Simulation summary

crystal  symmetry  system  experiment  theory  largest spin moment on one atom [μB]  energy relative to the unstrained cell [meV/atom]  mean in-plane stress, positive in tension [GPa]
LaFeO3 (lanthanum iron oxide)  No. 74  -1.6% isotropic strain within the (001) plane  unstrained LaFeO3 (Pnma): ordered moment = 3.77 μB (powder, for Fe, time-of-flight neutron diffraction)  HSE06  4.178  6.051  -5.118